Computed values

- cubic BaSnO3: r2SCAN κ_L along a at 300 K (BTE, r2SCAN) 8.45 W m-1 K-1, r2SCAN lattice thermal conductivity κ_L in the b direction at 300 K from the phonon Boltzmann equation 8.45 W m-1 K-1, r2SCAN BTE lattice thermal conductivity along c at 300 K 8.45 W m-1 K-1, phonon MFP at 50% of cumulative κ_L at 300 K from the Boltzmann transport equation with r2SCAN 15.8 nm, isotopically pure average lattice thermal conductivity at 300 K (r2SCAN, BTE) 8.55 W m-1 K-1, 4ph scattering rate Γ_4ph normalised by the total rate for heat-carrying modes at 300 K (BTE with r2SCAN force constants) 12.0 % [expt.: thermal conductivity 13.2 W/(m K) (single crystal, 300 K, 3-omega), thermal conductivity 9.7 W/(m K) (cubic, ceramic, 298 K)]
- Ag3BiSe4 (C2/m): r2SCAN+rVV10 intermediate-to-maximum principal plasma frequency ratio 0.58, fraction of incident solar radiation absorbed by a flat surface 50 %, T_vis (daylight, 10 nm thick film) 31 %, −ε′/ε″ (633 nm) 0.00, reflectance at 633 nm 38 %, absolute reflectance anisotropy between polarizations at 633 nm 12 points